Computed values

compound; space group; case; functional; V/N [Å3/atom]; observed
Eu₂In₂O₂S₃; C2/m; -; PBE+U; 21; -
chalcopyrite AlCuS₂; -; -1% uniaxial strain along [001]; LDA; 18; unstrained AlCuS2 (I-42d): volume 18.38 Å³/atom (diffraction)
Mo₂Nb; P-3m1; +1.2% biaxial strain in the (0001) plane; PBEsol; 16; -
CdF₃H₃Sn; Pmmm; -; PBEsol; 17; -